Co$_2$ZrSn (space group No. 194) / r2SCAN / magnetic moment 0.00 μ_B/atom [measured: Co2ZrSn (Fm-3m): saturation moment per atom = 0.41 μB]
PbNb$_2$F$_{11}$ (space group No. 72) / r2SCAN / principal component of the electric field gradient at the lead site 2.32 ×10²¹ V/m² / (V$_{xx}$ − V$_{yy}$)/V$_{zz}$ at the Pb site 0.96 / principal component of the electric field gradient at the niobium site -8.69 ×10²¹ V/m² / (V$_{xx}$ − V$_{yy}$)/V$_{zz}$ at the Nb site 0.88 / size of the Nb NMR quadrupolar coupling C$_Q$ 67.2 MHz / highest Nb NQR frequency 10.5 MHz
Au$_2$GaAlSe$_4$ (space group No. 82) / r2SCAN+rVV10 / m$_e$* (DOS) 0.049 m_e / N$_c$ at room temperature 2.7e+17 per cm³ / E$_{CB2}$ − E$_{CB1}$ 2.15 eV / m$_h$* 0.40 m_e / hole density-of-states effective mass 0.58 m_e / valence band effective density of states N$_v$ at room temperature 1.1e+19 per cm³
SrBi2Te4 (space group Cmcm) / r2SCAN + spin-orbit coupling / r2SCAN band gap with spin-orbit coupling 0.00 eV